Computed values

PbSe₅Sn₄ (I4/mmm, #139), +2.4% strain applied along the [100] axis by LAK => average volume per atom 30.8 Å^3/atom
VSiC2 (P-4m2) by r2SCAN meta-GGA => average volume per atom 11.1 Å^3/atom
HfMgO₆SiZn (R3, #146) by MACE-MPA-0 (machine-learned potential) => average volume per atom 10.3 Å^3/atom
CoNi7Ge4Si4 (Pm), +2% biaxial strain in the (010) plane by GGA-PBEsol => average volume per atom 12.5 Å^3/atom
N₃NbTi₂ (Immm, #71), -1.5% strain applied along the [100] axis by PET-OMat-S (machine-learned potential) => average volume per atom 10.0 Å^3/atom
CoFe₇Ni₆ (P4/mmm, #123), -1.2% strain applied along the [001] axis by MACE-MPA-0 (machine-learned potential) => average volume per atom 11.4 Å^3/atom
HgS₂Zn (P3m1, #156) by PET-OMat-S (machine-learned potential) => average volume per atom 23.4 Å^3/atom
AlAuO₆Zr₂ (Pmm2, #25), under 5 GPa pressure by GGA-PBEsol => average volume per atom 12.7 Å^3/atom
Mg3ZnF8 (Cmmm) by GGA-PBEsol => average volume per atom 11.1 Å^3/atom
α-F₂Pb (Pnma, #62), (001) in-plane biaxial strain of +2.4% by PET-OMAD-S (machine-learned potential) => average volume per atom 16.2 Å^3/atom; vs lab value: unstrained F2Pb (Pnma): volume = 16.01 Å³/atom (diffraction)
Li₈O₆Ti (P6₃cm, #185) by MACE-MPA-0 (machine-learned potential) => average volume per atom 9.9 Å^3/atom
AgAu₃Be₃Mn (R3, #146) by PET-OMat-S (machine-learned potential) => average volume per atom 14.0 Å^3/atom
As₂GaIn₂P (Imm2, #44), (100) in-plane biaxial strain of +0.5% by GGA-PBE => average volume per atom 26.7 Å^3/atom
F₈Li₂Mn₃ (R3̄m, #166) by rev-vdW-DF2 => average volume per atom 13.2 Å^3/atom
Ag₂Au₃Ni₄Sn₃ (P3̄m1, #164) by GGA-PBEsol => average volume per atom 15.6 Å^3/atom
InSb (P-6m2) by MACE-MPA-0 (machine-learned potential) => average volume per atom 27.6 Å^3/atom; vs lab value: InSb (F-43m): volume = 33.98 Å³/atom (diffraction)